Formula; Symmetry; Case; Method; Remark; Computed band-gap energy [eV]; observed
Ca4NH5; R-3m; -; HSE06; -; 1.66; -
KNa7Al8Si8O32; P1; -; r2SCAN; -; 5.21; -
barium iron phosphide BaFe2P2; I4/mmm; non-spin-polarized; r2SCAN; -; 0.00; -
AgBr2Cl; P2_1/m; -; HSE06; -; 1.86; -
La4CoO8; Cmmm; -; r2SCAN+U; -; 1.22; -
intermetallic HfRhZn; Pnma; -; r2SCAN; -; 0.00; -
intermetallic FeGaSn; Fddd; -; r2SCAN; -; 0.00; -
RbSe4; Pbcm; -; HSE06; -; 1.53; -
sodium aluminum oxide NaAlO2; Pna2_1; -; evGW0; -; 7.77; -
TmCu3Ni4O12; Im-3; -; r2SCAN; 4f levels left out; 0.00; -
Cu2ZnSiTe2Se2; P1; -; DD-r2SCANH with spin-orbit coupling; -; 1.56; -
SbSiSe; C2/m; -; HSE06; -; 1.10; -
zirconium telluride ZrTe5; Cmcm; -; HSE06; -; 0.00; optical gap = 0.07 eV (single crystal, sample B, sample-dependent absorption onset, optical conductivity)
Mg2Si5N8; Cc; -; r2SCAN+rVV10; -; 3.81; -
CeCo4B4-type YRh4B4; -; -; r2SCAN; -; 0.00; band gap = 0 eV (CeCo4B4 type, a metal, no gap)
C2H9P2O6N; P-1; -; HSE06; -; 7.53; -
ordered PbTe0.75Se0.25; P2/c; -; G0W0 with spin-orbit coupling; -; 0.31; -
barium silicide BaSi; Cmcm; -; r2SCAN; -; 0.00; -
gallium chromium fluoride GaCrF6; R-3; -; r2SCAN+U; -; 3.60; -
scheelite-type CaMoO4; I41/a; -; HSE06; -; 4.88; band gap = 3.79 eV (tetragonal scheelite, powder, UV-vis diffuse reflectance)
Sr2Mg3H10; C2/m; -; HSE06; -; 3.87; -
B2 ScRu; Pm-3m; -; r2SCAN; -; 0.00; -
Ba3SiO5; I4/mcm; -; HSE06; -; 5.04; -
mercury cadmium zinc selenide Hg2Cd2ZnSe5; C2; -; r2SCAN+rVV10; -; 0.41; -
potassium sodium zinc oxide KNaZn3O4; Cm; -; r2SCAN; -; 1.70; -
calcium gallium antimonide Ca5Ga2Sb6; Pbam; -; r2SCAN+rVV10; -; 0.11; band gap = 0.43 eV (orthorhombic)